Task: estimate the HSE12s result for rock-salt NpSb.
Answer: magnetic moment 1.90 μB per atom

Task: estimate the PET-OMat-S (machine-learned potential) result for RuRhNiIr in Cmm2 (remark: without LO-TO splitting).
Answer: highest zone-center phonon 235 cm⁻¹

Task: estimate the DFT (r2SCAN) result for Hf3CdHg2Ga6 in C2/m (at 6 GPa).
Answer: volume 17.2 Å³ per atom

In experiments on unstrained Cr (Im-3m), the volume is 11.99 Å³/atom (diffraction).
Task: estimate the PET-MAD-S 1.6 (machine-learned potential) result for Cr in Im-3m (+0.5% biaxial strain in the (001) plane).
Answer: volume 11.5 Å³ per atom

Q: What does vdW-DF3-opt1 give for ZrS in P4/nmm (under uniaxial strain of -2% in the [100] direction)?
A: The density of states within about 0.2 eV of the Fermi level is 0.670 states/eV per atom, the mean Fermi velocity is 4.783 10⁵ m/s, the energy relative to the unstrained cell is 1.948 meV/atom and the uniaxial stress, positive in tension is -1.727 GPa.

Task: estimate the MACE-MPA-0 (machine-learned potential) result for Pd7In in I4/mmm.
Answer: formation energy -0.23 eV per atom

In the lab, SiO2 (amorphous) shows an electron mass of 0.5 m_e (film, tunnelling effective mass, thermally grown thin oxide, Fowler-Nordheim tunnelling).
Task: estimate the GLLB-SC result for SiO2 in P42/mnm (with the lattice vectors of GeO2).
Answer: electron effective mass 0.35 electron masses

Q: What does DFT (r2SCAN) give for Ti2PtCuAl2 in P-6m2 (under uniaxial strain of -2.4% in the [1-100] direction)?
A: The lattice constant a is 4.275 Å, the lattice constant c is 5.545 Å, the density is 7.613 g/cm³, the mean distance to the nearest neighbour is 2.561 Å, the shortest distance from Al to its first shell of neighbours is 2.460 Å and the longest distance from Al to its first shell of neighbours is 2.866 Å.

Q: What does DFT (r2SCAN) give for D019 Fe3Ga in P63/mmc (spins up-up-down) (remark: doubtful)?
A: The energy relative to the parallel start is 346.9 meV per Fe atom.

Q: What does DFT (PBEsol) give for HfPd2In in P4/mmm (+0.8% biaxial strain parallel to (001))?
A: The lowest optical phonon at the zone centre (negative if imaginary) is 86.98 cm⁻¹.

Q: What does hybrid DFT (HSE06) give for MgFeSn2O6 in R3?
A: The largest spin moment on one atom is 3.729 μB.

Task: estimate the DFT (PBEsol) result for NiAu2In3 in P3m1.
Answer: volume 20.2 Å³ per atom

Task: estimate the r²SCAN+D3(BJ) result for urea phase IV (CH4N2O) (P = 0.5 GPa).
Answer: hole mass (harmonic mean over directions) 3.903 m_e

In the lab, CdGeP2 (I-42d) shows a formation enthalpy of -97.2 kJ/mol.
Task: estimate the BLYP result for CdGeP2 in P-4m2.
Answer: formation energy -0.08 eV per atom

Task: estimate the hybrid DFT (HSE06) result for MgNi2O5 in Cmcm (ferromagnetic (110) sheets with alternating magnetization).
Answer: calculated band gap 0.00 eV

Q: What does hybrid DFT (HSE06) give for Pb3SnSe3Te in Amm2 (remark: doubtful: it includes the strain energy of another functional's geometry)?
A: The formation energy is -0.51 eV per atom.

Q: What does DFT (PBEsol) give for Cs2KHfOF5 in I4mm?
A: The shear modulus (Hill average) is 17.72 GPa, the Young's modulus (Hill average) is 45.54 GPa, the elastic constant C11 is 56.33 GPa, the elastic constant C12 is 33.01 GPa and the elastic constant C13 is 18.37 GPa.

Q: What does HSE06@PBE give for wurtzite-derived BeSiN2 (under uniaxial strain of -1.6% in the [010] direction)?
A: The calculated smallest direct gap is 6.643 eV.

Experiment gives C4H12Al2B12Cl12 (P21/c) at ambient pressure a volume of 15.47 Å³/atom (100 K, diffraction).
Q: What does vdW-DF-cx give for C4H12Al2B12Cl12 in P21/c (P = 2 GPa)?
A: The volume is 13.3 Å³ per atom.

Experiment gives unstrained Bi2O3 (β, tetragonal, P-421c) a band gap of 2.58 eV.
Task: estimate the LMBJ result for tetragonal β-Bi2O3 (under uniaxial strain of +1% in the [110] direction).
Answer: calculated smallest direct gap 2.728 eV

Q: What does MACE-MPA-0 (machine-learned potential) give for Ti4Mn2Ir4NiPtAl4 in I-42m?
A: The lowest optical phonon at the zone centre (negative if imaginary) is 82.05 cm⁻¹.

Q: What does r²SCAN+D3(BJ)-ATM give for C4H12F4O2Se2Sn2 in P-1 (P = 2 GPa)?
A: The volume is 10.6 Å³ per atom.

Task: estimate the hybrid DFT (HSE06) result for Rb2AgCrI6 in P-3m1.
Answer: largest spin moment on one atom 3.235 μB

Q: What does DFT (PBEsol) give for BaSr2CaS4 in Cmmm (-3% biaxial strain parallel to (001))?
A: The hole mass (harmonic mean over directions) is 0.492 m_e, the energy relative to the unstrained cell is 17.40 meV/atom and the mean in-plane stress, positive in tension is -3.477 GPa.